Simulation summary

HgCd5S5Te in P3m1, no. 156, at 8 GPa by DFT-r2SCAN → cell length a 4.091 Å, cell parameter along the c axis 20.04 Å, ρ 6.005 g/cm³, avg. NN distance r_NN 2.486 Å, minimum first-shell distance around S 2.442 Å, maximum first-shell bond length around sulfur 2.494 Å
Mg2Pb3Se5 in R-3m, no. 166 by DFT-HSE06 → cell length a 4.144 Å, cell parameter along the c axis 51.73 Å, ρ 6.895 g/cm³, avg. NN distance r_NN 2.921 Å, minimum first-shell distance around Se 2.797 Å, maximum first-shell bond length around selenium 3.065 Å
Al4Ag in R-3m, no. 166 by DFT-r2SCAN → cell length a 2.864 Å, cell parameter along the c axis 34.14 Å, ρ 4.432 g/cm³, avg. NN distance r_NN 2.809 Å, minimum first-shell distance around Ag 2.819 Å, maximum first-shell bond length around silver 2.864 Å
InNiCoSb in Pmma, no. 51, (100) in-plane biaxial strain of -3% by DFT-PBEsol → cell length a 5.206 Å, unit cell dimension b 3.830 Å, cell parameter along the c axis 6.591 Å, ρ 8.949 g/cm³, avg. NN distance r_NN 2.537 Å, minimum first-shell distance around Ni 2.586 Å
Be2Zn2STe3 in Pmm2, at 0.5 GPa by DFT-HSE06 → cell length a 3.999 Å, unit cell dimension b 4.028 Å, cell parameter along the c axis 11.41 Å, ρ 5.093 g/cm³, avg. NN distance r_NN 2.421 Å, minimum first-shell distance around Te 2.434 Å
W7Nb in P4/mmm, no. 123, at 16 GPa by DFT-r2SCAN → cell length a 4.431 Å, cell parameter along the c axis 6.255 Å, ρ 18.66 g/cm³, avg. NN distance r_NN 2.709 Å, minimum first-shell distance around W 2.706 Å, maximum first-shell bond length around tungsten 2.717 Å
Fr4NaAg3S4 in C2/m, at 2 GPa by DFT-r2SCAN → cell length a 15.41 Å, unit cell dimension b 6.941 Å, cell parameter along the c axis 8.544 Å, ρ 5.852 g/cm³, avg. NN distance r_NN 2.751 Å, minimum first-shell distance around Fr 3.480 Å
MgPb4S2Se3 in R-3m, no. 166 by DFT-HSE06 → cell length a 4.201 Å, cell parameter along the c axis 51.90 Å, ρ 7.248 g/cm³, avg. NN distance r_NN 2.937 Å
C14H24Sn2 in C2/m by HSE06+D3 (remark: doubtful: two programs disagree under rVV10) → cell length a 14.60 Å
Y2OS2 in P21/c, no. 14 by DFT-HSE06 → cell length a 8.256 Å, unit cell dimension b 6.868 Å, cell parameter along the c axis 6.844 Å, ρ 4.475 g/cm³, avg. NN distance r_NN 2.445 Å, conventional-cell β 99.42 degrees [experimental value: a = 8.255, b = 6.885, c = 6.853 Å (293 K, X-ray diffraction, on the paper's own axes)]
ZnTa3N in Cmcm, no. 63, at 4 GPa by DFT-r2SCAN → cell length a 3.153 Å, unit cell dimension b 10.69 Å, cell parameter along the c axis 8.265 Å, ρ 14.84 g/cm³, avg. NN distance r_NN 2.248 Å, minimum first-shell distance around Zn 2.609 Å
ilmenite-type MgGeO3 in R-3, no. 148, +1% [0001] uniaxial strain by DFT-HSE06 → cell length a 4.928 Å, cell parameter along the c axis 13.88 Å, ρ 4.947 g/cm³, avg. NN distance r_NN 1.893 Å, minimum first-shell distance around Ge 1.861 Å, maximum first-shell bond length around germanium 1.945 Å [experimental value: unstrained MgGeO3 (R-3): a = 4.937, c = 13.741 Å (298 K, X-ray powder diffraction); unstrained MgGeO3 (ilmenite, R-3): density = 4.97 g/cm³]
In2AgMnTe4 in I-42m, no. 121 by DFT-PBEsol → cell length a 6.486 Å, cell parameter along the c axis 12.53 Å, ρ 5.689 g/cm³, avg. NN distance r_NN 2.706 Å, minimum first-shell distance around In 2.869 Å, maximum first-shell bond length around indium 2.869 Å
ZnAg3Y4 in P4/mmm, no. 123, (001) in-plane biaxial strain of +1% by DFT-r2SCAN → cell length a 3.644 Å, cell parameter along the c axis 14.28 Å, ρ 6.519 g/cm³, avg. NN distance r_NN 3.127 Å, minimum first-shell distance around Y 3.101 Å, maximum first-shell bond length around yttrium 3.644 Å
TcF6 in R-3, no. 148 by r2SCAN+D3(BJ) (remark: doubtful) → cell length a 4.911 Å, cell parameter along the c axis 13.52 Å
Mn6Si3Ge in R3m, no. 160, at 3 GPa by DFT-PBEsol → cell length a 4.889 Å, cell parameter along the c axis 17.77 Å, ρ 6.588 g/cm³, avg. NN distance r_NN 2.410 Å, minimum first-shell distance around Si 2.395 Å, maximum first-shell bond length around silicon 2.458 Å
HfO2 in Pmn21 by DFT-HSE06 → cell length a 3.428 Å, unit cell dimension b 5.158 Å, cell parameter along the c axis 3.780 Å, ρ 10.46 g/cm³, avg. NN distance r_NN 2.074 Å, minimum first-shell distance around Hf 2.065 Å [experimental value: HfO2 (phase not stated): density = 10.2 g/cm³]
Si3GeSn2 in P3m1, no. 156 by DFT-r2SCAN → cell length a 4.101 Å, cell parameter along the c axis 20.62 Å, ρ 4.360 g/cm³, avg. NN distance r_NN 2.466 Å
Ga2Te5 in Cmc21, no. 36, -0.8% [100] uniaxial strain by HSE06+D3 → cell length a 4.115 Å, unit cell dimension b 16.21 Å, cell parameter along the c axis 13.62 Å, ρ 5.684 g/cm³, avg. NN distance r_NN 2.657 Å, minimum first-shell distance around Ga 2.567 Å [experimental value: unstrained Ga2Te5 (tetragonal, I4/m): density = 5.85 g/cm³ (single crystal, directly measured density)]
Sn4AuCo2 in R-3m, no. 166 by DFT-r2SCAN → cell length a 4.159 Å, cell parameter along the c axis 27.12 Å, ρ 9.684 g/cm³, avg. NN distance r_NN 2.618 Å, minimum first-shell distance around Sn 2.588 Å, maximum first-shell bond length around tin 3.176 Å
Ag2HgGeS2Se2 in Fmm2 by DFT-HSE06 → cell length a 8.066 Å, unit cell dimension b 8.268 Å, cell parameter along the c axis 12.01 Å, ρ 5.897 g/cm³, avg. NN distance r_NN 2.400 Å
CaSnO3 in R-3 by DFT-HSE06 → cell length a 5.500 Å, cell parameter along the c axis 15.36 Å, ρ 5.120 g/cm³, avg. NN distance r_NN 2.101 Å, minimum first-shell distance around Ca 2.295 Å, maximum first-shell bond length around calcium 2.470 Å [experimental value: a = 5.487, c = 15.287 Å (diffraction); CaSnO3 (perovskite type, Pnma): density = 5.572 g/cm³ (X-ray cell volume)]
Mn3GaVSe8 in R3m, -0.5% biaxial strain in the (0001) plane by DFT-PBEsol (remark: doubtful) → cell length a 7.100 Å, cell parameter along the c axis 16.90 Å, ρ 6.194 g/cm³, avg. NN distance r_NN 2.381 Å, minimum first-shell distance around Mn 2.372 Å, maximum first-shell bond length around manganese 2.858 Å
Ag2In2STe3 in C2, at 3 GPa by DFT-HSE06 → cell length a 13.55 Å, unit cell dimension b 6.303 Å, cell parameter along the c axis 6.194 Å, ρ 6.016 g/cm³, avg. NN distance r_NN 2.585 Å, minimum first-shell distance around Ag 2.495 Å
MoVF6 in R-3, no. 148 by DFT-PBEsol → cell length a 5.132 Å, cell parameter along the c axis 13.92 Å, ρ 4.094 g/cm³, avg. NN distance r_NN 1.968 Å
Bi4Mg5Sr in P-3m1, no. 164 by DFT-r2SCAN → cell length a 4.733 Å, cell parameter along the c axis 15.41 Å, ρ 5.805 g/cm³, avg. NN distance r_NN 2.995 Å
AgPbSeF in P4/nmm, -2% biaxial strain in the (001) plane by DFT-HSE06 → cell length a 4.064 Å, cell parameter along the c axis 9.735 Å, ρ 8.534 g/cm³, avg. NN distance r_NN 2.660 Å, minimum first-shell distance around F 2.544 Å, maximum first-shell bond length around fluorine 2.544 Å
Ca4SeTe3 in Cmmm by DFT-PBEsol → cell length a 8.772 Å, unit cell dimension b 12.39 Å, cell parameter along the c axis 4.379 Å, ρ 4.340 g/cm³, avg. NN distance r_NN 3.063 Å
WNbS4 in P2/m, no. 10 by r2SCAN+D3(BJ) → cell length a 5.677 Å, unit cell dimension b 3.276 Å, cell parameter along the c axis 6.364 Å, ρ 5.970 g/cm³, avg. NN distance r_NN 2.430 Å, conventional-cell β 107.8 degrees
SbSe2 in C2/m, no. 12 by r2SCAN+D3(BJ) → cell length a 16.30 Å, unit cell dimension b 4.057 Å, cell parameter along the c axis 12.17 Å, ρ 5.670 g/cm³, avg. NN distance r_NN 2.523 Å, conventional-cell β 125.5 degrees
Al4Ga2AsSb5 in Pmm2, no. 25 by DFT-r2SCAN → cell length a 4.305 Å, unit cell dimension b 12.94 Å, cell parameter along the c axis 6.077 Å, ρ 4.569 g/cm³, avg. NN distance r_NN 2.604 Å
Bi4In2CuAu in P3m1, no. 156, (0001) in-plane biaxial strain of -0.5% by DFT-r2SCAN → cell length a 4.505 Å, cell parameter along the c axis 12.47 Å, ρ 10.05 g/cm³, avg. NN distance r_NN 2.927 Å, minimum first-shell distance around In 2.933 Å, maximum first-shell bond length around indium 3.506 Å